Computed values

GFN1-xTB (tight binding) run on Ga₂Al₂As₃Sb (Pm) finished: modulus of rigidity (Hill average) = 25.42 GPa, Hill Young's modulus E_H = 66.94 GPa, Voigt-Reuss-Hill Poisson ratio ν_VRH = 0.317, estimated Vickers hardness (empirical correlation) = 3.838 GPa, polycrystalline longitudinal sound velocity = 4.493 km s⁻¹, isotropic aggregate V_S = 2.326 km s⁻¹
PBE+D3(BJ) run on AlB₂N₃ (P6̄m2) finished: a-axis lattice constant = 2.700 Å, c = 20.40 Å, crystal density = 2.336 g/cm3, nearest-neighbor distance averaged over all atoms = 1.591 Å
HSE06@PBE run on Ge2SiN4 (Pm), +1% biaxial strain in the (001) plane finished: calculated E_g (direct) = 4.290 eV
PBE+D3(BJ) run on epsilon-indium monoselenide (remark: without LO-TO splitting) finished: highest Γ-point phonon frequency = 225 cm-1; vs experiment: highest zone-centre phonon 226 cm⁻¹ (Raman scattering)
SevenNet-l3i5 (machine-learned potential) run on Pd₂SbHg (Fm3̄m) finished: heat of formation = -0.24 eV atom⁻¹
r2SCAN run on Mn₃RhN (Pm3̄m) (remark: doubtful: a missing or small moment may come from starting with too little spin, or none) finished: volume per atom = 10.3 A^3/atom
PBEsol run on Cu₂IrGa (Fm3̄m), under 20 GPa pressure finished: near-Fermi-level density of states (DOS, window half-width ≈ 0.2 eV) = 0.411 states/eV per atom, average v_F = 7.254 10⁵ m/s
LDA run on Mg₂ZnO₃ (P3̄m1), +1% (0001) biaxial strain finished: calculated E_g (direct) = 3.378 eV
r2SCAN run on As₃N₅ (Imm2), +1.2% (100) biaxial strain finished: electron band mass = 0.27 m_e
GFN1-xTB (tight binding) run on hcp iridium finished: B_0 = 208 GPa; vs experiment: Ir (Fm-3m): bulk modulus 371 GPa (polycrystal, 298 K)
r2SCAN run on CSi₃ (P3m1) finished: lowest zone-center optical phonon frequency (negative if imaginary) = 103.9 cm-1
WC run on HfV₂N₃ (I4/mmm) finished: near-Fermi-level density of states (DOS, window half-width ≈ 0.2 eV) = 0.600 states/eV per atom
AM05 run on gray tin (tin) finished: volume per atom = 35.6 A^3/atom; vs experiment: volume 34.19 Å³/atom (diffraction)
PET-MAD-S 1.6 (machine-learned potential) run on TaSiC₂ (P6₃mc) finished: elastic stiffness c44 = 74.56 GPa
PBEsol run on TiReFeNi (P4mm) finished: magnetic moment = 0.31 μB/atom
r2SCAN run on SiGe3 (P-4m2) finished: volume per atom = 22.1 A^3/atom